Computed values

Task: estimate the PBEsol result for ScBAs2 (space group Amm2).
Answer: V/N 17 Å³/atom

Task: estimate the PBE result for NiSi2 (space group Fm-3m) (+2.4% biaxial strain in the (001) plane).
Answer: V/N 14 Å³/atom
Measurements on unstrained NiSi2 (Fm-3m) find a volume of 13.17 Å³/atom (diffraction).

Task: estimate the PET-OMAD-S+D3(BJ) (machine-learned potential) result for ordered Cd0.25Zn0.75Se0.75Te0.25 (space group Pmm2).
Answer: V/N 24 Å³/atom

Q: What does PET-OMat-S+D3(BJ) (machine-learned potential) give for chalcopyrite lithium gallium telluride (space group I-42d)?
A: The V/N is 29 Å³/atom.

Q: What does PBE give for MgZnO2 (space group P3m1) (+0.8% biaxial strain in the (0001) plane)?
A: The V/N is 12 Å³/atom.

Q: What does PET-OMAD-S (machine-learned potential) give for WNbC (space group P3m1) (uniaxial strain ε = -0.5% along [11-20])?
A: The V/N is 13 Å³/atom.

Task: estimate the PET-OMAD-S+D3(BJ) (machine-learned potential) result for ordered W0.25Mo0.75S2 (space group Pmm2) (biaxial ε∥ = +2%, (010) plane).
Answer: V/N 17 Å³/atom

Task: estimate the PET-OMat-S (machine-learned potential) result for Fe2CoNi (space group P4/mmm).
Answer: V/N 10 Å³/atom

Q: What does PBE give for BiLi6AgO6 (space group R-3m)?
A: The V/N is 11 Å³/atom.

Q: What does PBEsol give for Zn2AgMn3 (space group Cmmm)?
A: The V/N is 14 Å³/atom.

Task: estimate the r2SCAN result for fluorite zirconia.
Answer: V/N 11 Å³/atom
Measurements on ZrO2 (Fm-3m) find a volume of 10.99 Å³/atom (diffraction).

Task: estimate the LDA result for ordered Sc0.5In0.5N (space group P3m1).
Answer: V/N 14 Å³/atom

Q: What does vdW-DF-cx give for ordered Al0.5In0.5N (space group P-6m2)?
A: The V/N is 17 Å³/atom.

Q: What does MEAM (force field) give for hcp yttrium (uniaxial strain ε = +1.5% along [11-20])?
A: The V/N is 33 Å³/atom.
In the lab, unstrained Y (P63/mmc) shows a volume of 33.18 Å³/atom (diffraction).

Task: estimate the LDA result for wurtzite aluminum arsenide (space group P63mc).
Answer: V/N 22 Å³/atom
In experiments on AlAs (F-43m), the volume is 22.67 Å³/atom (diffraction).

Task: estimate the MACE-MPA-0 (machine-learned potential) result for Cu3AgNi2 (space group Pm).
Answer: V/N 13 Å³/atom